* BaNCSCl in No. 11, (010) face, 4.6 Å thin film: PBE ionisation energy 6.4 eV
* 3R-WS2, atomically thin sheet, N = 5 layers: HSE06 (remark: doubtful) ionisation energy 5.3 eV; vs measured: WS2 (R3m): ionisation energy 5.74 eV (film, 1 layer)
* TiS3 in No. 11, atomically thin sheet, 1L nanosheet: optB88-vdW ionisation energy 5.7 eV
* Ga2InP3 in No. 36, (110) face, 11.7 Å thin film: HSE06@PBE ionisation energy 5.7 eV
* monoclinic Ga2O3, (100) face, 18.2 Å thin film: RPBE ionisation energy 6.9 eV
* LiPS3 in No. 12, (110) face, 16.9 Å thin film: vdW-DF2 ionisation energy 6.4 eV
* InGaNAs in R3m, (11-20) surface, 7.6 Å film: PBE ionisation energy 5.0 eV
* Cu3KS2 in No. 12, (100) face, 19.8 Å thin film: r²SCAN ionisation energy 3.5 eV
* W2Se3Te in No. 31, atomically thin sheet, N = 2 layers: r²SCAN (remark: doubtful) ionisation energy 4.5 eV
* B3SbAs2 in No. 44, (010) face, 10.5 Å thin film: r²SCAN ionisation energy 4.9 eV
* Sn2Ge4Se3Te3 in No. 8, (010) face, 12.5 Å thin film: HSE06@PBE ionisation energy 4.7 eV
* MoS2, atomically thin sheet: PBEsol ionisation energy 5.9 eV